First-principles data

When h-tungsten(VI) oxide (No. 191) (-0.5% uniaxial strain parallel to [11-20]) is calculated with DFT (PBE), the volume is 15.3 Å³/atom. In the lab, unstrained WO3 (P6/mmm) shows a volume of 14.99 Å³/atom (diffraction).
When monoclinic Ag1 Cu7 O4 (No. 12) is calculated with DFT (PBE), the volume is 13.8 Å³/atom.
When rhombohedral C1 N1 V1 W1 (No. 160) (-2% uniaxial strain parallel to [0001]) is calculated with r2SCAN meta-GGA, the volume is 9.7 Å³/atom.
When rhombohedral C3 Nb1 Ta2 Ti1 (No. 160) (pressurized to 10 GPa) is calculated with DFT (PBEsol), the volume is 11.5 Å³/atom.
We ran PBE+U on orthorhombic Li1 Mn4 Na1 O8 (No. 59) and found that its volume is 12.1 Å³/atom.
We ran optB88-vdW on hexagonal S2 Se2 Ti1 W1 (No. 187) and found that its volume is 20.7 Å³/atom.
When tetragonal N3 O4 Sc3 Ti2 (No. 119) (pressurized to 8 GPa) is calculated with DFT (PBE), the volume is 11.1 Å³/atom.
When tetragonal Co1 Fe1 N2 (No. 115) is calculated with DFT (PBEsol), the volume is 9.2 Å³/atom.
When tetragonal In1 O4 Sr1 V1 (No. 107) (pressurized to 5 GPa) is calculated with r2SCAN meta-GGA, the volume is 12.6 Å³/atom.
We ran PET-OMat-S (machine-learned potential) on LiCaAlF6 (P-31c) (-0.75% biaxial strain in the (0001) plane) and found that its volume is 12.0 Å³/atom. As measured, unstrained LiCaAlF6 (P-31c) has a volume of 11.63 Å³/atom (diffraction).
When cubic Ge1 O3 Zr1 (No. 221) is calculated with r2SCAN meta-GGA, the volume is 13.9 Å³/atom.
When antifluorite magnesium germanide (No. 225) is calculated with PET-OMAD-S (machine-learned potential), the volume is 21.4 Å³/atom.